We ran r²SCAN on orthorhombic Ir4U3Ge4 [Immm] and found that its site magnetic moment (max.) is 2.21 μB, its μ_0M_s is 0.00 T, its absolute spin polarisation at the Fermi level is 0.0 % and its energy change from FM to the most stable non-FM ordering is -31 meV per magnetic atom.
We ran r²SCAN on monoclinic CoLa6Si3 [C2/m] and found that its site magnetic moment (max.) is 1.34 μB and its energy change from FM to the most stable non-FM ordering is -8 meV per magnetic atom.
When Mo2S3 [P21/m] is calculated with r²SCAN (remark: the magnetic order is undecided), the site magnetic moment (max.) is 0.09 μB, the μ_0M_s is 0.02 T, the absolute spin polarisation at the Fermi level is 30 % and the energy change from FM to the most stable non-FM ordering is 4 meV per magnetic atom.
When rhombohedral HfCoF6 [R-3m] is calculated with r²SCAN+U, the site magnetic moment (max.) is 2.67 μB, the μ_0M_s is 0.00 T and the energy change from FM to the most stable non-FM ordering is -1.2 meV per magnetic atom.
When orthorhombic CrTbO4 [Cmc21] is calculated with r²SCAN+U (remark: 4f moments left out), the site magnetic moment (max.) is 0.90 μB, the μ_0M_s is 0.17 T and the energy change from FM to the most stable non-FM ordering is 3 meV per magnetic atom. Experimentally, CrTbO4 (I41/a) has an ordered moment of 8.97 μB (for Tb, at 2 K, by neutron diffraction, on a powder).
We ran r²SCAN on tetragonal Bi2Eu [I41/amd] and found that its site magnetic moment (max.) is 6.88 μB, its μ_0M_s is 0.00 T, its absolute spin polarisation at the Fermi level is 0.0 % and its energy change from FM to the most stable non-FM ordering is -13 meV per magnetic atom.
We ran r²SCAN+U+rVV10 on orthorhombic MnK2Cl4 [Cmce] and found that its site magnetic moment (max.) is 4.43 μB and its energy change from FM to the most stable non-FM ordering is -35 meV per magnetic atom.
We ran r²SCAN on MnB2 [Pbam] and found that its site magnetic moment (max.) is 3.85 μB, its μ_0M_s is 0.00 T, its absolute spin polarisation at the Fermi level is 0.0 % and its energy change from FM to the most stable non-FM ordering is -17.6 meV per magnetic atom. Measurements on MnB2 (AlB2 type, P6/mmm) find a saturation moment per atom of 0.0633 μB. Measurements on MnB2 (P6/mmm) find an ordered moment of 2.6 μB (powder, for Mn, neutron diffraction).
When rhombohedral Mo2VTiO6 [R3] is calculated with r²SCAN+U+rVV10, the site magnetic moment (max.) is 2.04 μB and the energy change from FM to the most stable non-FM ordering is -231 meV per magnetic atom.
We ran r²SCAN on Mo2FeSi2 [P4/mbm] and found that its site magnetic moment (max.) is 2.83 μB, its μ_0M_s is 0.00 T, its absolute spin polarisation at the Fermi level is 0.0 % and its energy change from FM to the most stable non-FM ordering is -123 meV per magnetic atom.
When monoclinic KOsO4H2 [P21] is calculated with r²SCAN, the site magnetic moment (max.) is 0.95 μB, the μ_0M_s is 0.00 T and the energy change from FM to the most stable non-FM ordering is -147 meV per magnetic atom.
We ran r²SCAN on perovskite MnVO3 [Pnma] (remark: the magnetic order is undecided) and found that its site magnetic moment (max.) is 4.01 μB, its μ_0M_s is 1.43 T, its absolute spin polarisation at the Fermi level is 100 % and its energy change from FM to the most stable non-FM ordering is 1 meV per magnetic atom.
When K2UTcO6 [P4/mmm] is calculated with r²SCAN, the site magnetic moment (max.) is 1.45 μB, the μ_0M_s is 0.01 T, the absolute spin polarisation at the Fermi level is 73 % and the energy change from FM to the most stable non-FM ordering is -234 meV per magnetic atom.
When trigonal NiF3 [P312] is calculated with r²SCAN+U, the site magnetic moment (max.) is 1.71 μB, the μ_0M_s is 0.00 T and the energy change from FM to the most stable non-FM ordering is -4.5 meV per magnetic atom.
We ran r²SCAN on tetragonal ReVTa2 [P4/mmm] and found that its site magnetic moment (max.) is 0.98 μB, its μ_0M_s is 0.00 T, its absolute spin polarisation at the Fermi level is 0.0 % and its energy change from FM to the most stable non-FM ordering is -19 meV per magnetic atom.
We ran r²SCAN+U on MnMoO3F3 [P1] and found that its site magnetic moment (max.) is 3.29 μB, its μ_0M_s is 0.00 T and its energy change from FM to the most stable non-FM ordering is -3.8 meV per magnetic atom.